Computed values

Calculations on α-PbO2-type germanium dioxide with MACE-MPA-0 (machine-learned potential) yield an atomic volume of 10 Å3/atom. Measurements on GeO2 (P42/mnm) find a volume of 9.22 Å³/atom (diffraction). With PBE, we obtain for Co1 Ge1 Ni1 Si1 (001) [#11] (17.5-Å-thick slab) a D(E) averaged from about 0.2 eV below to about 0.2 eV above E$_{F}$ of 0.444 states/eV per atom. With LDA, we obtain for a 2D sheet of 3R-gallium selenide (2-layer-thick film) a CBM effective mass of 0.13 mₑ. Calculations on gamma-copper(I) bromide (110) [#216] (8.1-Å-thick slab) with HSE06 yield an IP of 6.2 eV. Calculations on rocksalt hafnium nitride (110) [#225] (8.0-Å-thick slab) with PBE yield a D(E) averaged from about 0.2 eV below to about 0.2 eV above E$_{F}$ of 0.616 states/eV per atom. With HSE06@PBE, we obtain for a 2D sheet of lithium tetrachlorogallate [#12] (1-layer) a calculated energy gap of 4.6 eV. Calculations on a sheet of W2MoS6 with HSE06@PBE yield a calculated maximum gap around the Fermi energy of 2.261 eV and a calculated HOMO-LUMO gap of 2.261 eV. With HSE06@PBE, we obtain for a sheet of Bi4Sb4Se7STe4 an electron affinity χ of 4.4 eV. With PBEsol, we obtain for bcc potassium (110) (7.4-Å-thick slab) (remark: doubtful) a nearest-neighbor distance averaged over all atoms of 4.425 Å and a minimum nearest-neighbour distance of 4.425 Å. With PET-OMat-S (machine-learned potential), we obtain for the (010) surface of VCoSi [Pnma] (3.6 Å film) a surface energy of 2.5 J/m2. With PBEsol, we obtain for a neutral germanium vacancy (site 3 of 5) in Ge5 Si5 Sn2 [#6] (24-atom simulation cell) an average outward displacement of the defect's nearest neighbors of -0.273 Å and a largest displacement magnitude among host-lattice atoms of 0.315 Å. Calculations on Li2 Zn1 (11$\bar{2}$0) [#160] (7.1-Å-thick slab) with PBE+D4 yield a surface energy of 0.6 J/m2. With PBE, we obtain for Tl3NSeS2 [Cm] (remark: doubtful: the gap is so narrow that the bands may be inverted) a hole effective mass (harmonic mean over directions) of 0.908 mₑ. Calculations on a 2D sheet of Mo1 S3 Se1 W1 [#8] (3-layer-thick film) with vdW-DF-cx (remark: doubtful) yield an IP of 5.7 eV. With HSE06@PBE, we obtain for Hg1 Se2 Sn1 [#8] a calculated smallest direct gap of 0.891 eV. With PBE, we obtain for CrVO4-type PVO4 [Cmcm] (remark: not the ground state) a maximum local spin moment of 1.832 Bohr magnetons. In the lab, it shows an ordered moment of 0.8 μB (for V, 2 K, neutron powder diffraction). With PBEsol, we obtain for hafnium on the vanadium site in Lu1 S4 V1 [#141] (1 in every 6 substituted) a calculated maximum gap around the Fermi energy of 0.679 eV and a calculated HOMO-LUMO gap of 0.000 eV. With PBEsol, we obtain for Al1 In3 N4 [#160] a cell length a of 3.409 Å and a lattice constant c of 33.71 Å. Calculations on the (10-10) surface of Na2MgSn [P63/mmc] (4.3 Å film) with PBE yield a surface energy of 0.5 J/m2. With r2SCAN, we obtain for arsenic on the selenium site in Mg2 S1 Se1 [#115] (1 in every 8 substituted) a substitution energy of 3.3 eV. With PBEsol, we obtain for Ni5 Pd2 (100) [#12] (12.0-Å-thick slab) a nearest-neighbor distance averaged over all atoms of 2.469 Å, a film thickness (nucleus to nucleus) of 11.05 Å and a minimum nearest-neighbour distance of 2.411 Å. Calculations on F5 Li1 Na4 [#166] with PBE0@PBE yield a calculated maximum gap around the Fermi energy of 9.439 eV and a calculated HOMO-LUMO gap of 9.439 eV. With PBEsol, we obtain for silica (100) [#33] (5.1-Å-thick slab) (remark: doubtful) a film thickness (nucleus to nucleus) of 2.473 Å. Calculations on C2 Si1 Zr1 [#156] with PBE yield a calculated energy gap of 1.1 eV. Calculations on the (100) surface of GaB2N3 [Imm2] (6.8 Å film) with r2SCAN yield a surface energy of 1.7 J/m2. Calculations on iron on the boron site in wurtzite boron phosphide [#186] (1 in every 18 substituted) with PBE yield a net spin magnetic moment per cell of 1 Bohr magnetons and a maximum local spin moment of 0.685 Bohr magnetons. With PBEsol, we obtain for a neutral Ti vacancy (site 1 of 3) in TiSiC2 [P3m1] (36-atom cell, from the pure elements) (remark: doubtful) an E$_{f}$ of 8.1 eV. With LDA, we obtain for N substituting for O (site 1 of 4) in KLaFeTaO6 [P4mm] (16.7% N) (remark: not the ground state) a D(E) averaged from about 0.4 eV below to about 0.4 eV above E$_{F}$ of 0.322 states/eV per atom, a spin polarisation near the Fermi level of -40.80 %, a net spin magnetic moment per cell of 3.326 Bohr magnetons and a maximum local spin moment of 2.616 Bohr magnetons. With PBE, we obtain for a neutral scandium vacancy (18-fold site) in Au3 Ga8 Sc3 [#12] (28-atom supercell, elemental reference states) an E$_{f}$ of 1.7 eV. With LDA, we obtain for La2 O6 Sc1 Y1 [#8] an atomic volume of 14 Å3/atom. With PBE, we obtain for Co1 Ge1 Pd1 Si1 (100) [#4] (9.4-Å-thick slab) (remark: doubtful: it includes the strain energy of another functional's geometry) a surface energy of 0.9 J/m2. With PBE, we obtain for Ag1 Al4 Co1 (11$\bar{2}$0) [#166] (6.2-Å-thick slab) a surface energy of 1.2 J/m2.